BaCl2·2H2O (P21/c): theory against experiment

Formation energy
- measured: -1461.7 kJ/mol for BaCl2(H2O)2, or -1.6833 eV/atom (formation enthalpy, 298.15 K)
- measured: -1460 kJ/mol for BaCl2(H2O)2, or -1.681 eV/atom (formation enthalpy, 298 K)
- measured: -1456.9 kJ/mol for BaCl2(H2O)2, or -1.6778 eV/atom (formation enthalpy, 298 K)
- calculated, r²SCAN: -1.691 eV/atom

Density
- measured: 3090 kg/m³, or 3.09 g/cm³ (293 K)
- measured: 3.097 g/cm³ (monoclinic, 297 K)
- measured: 3.1 g/cm³ (monoclinic, 298 K)
- calculated, r²SCAN: 3.11 g/cm³

Volume
- measured: 14.52 Å³/atom (diffraction)
- calculated, r²SCAN: 14.48 Å³/atom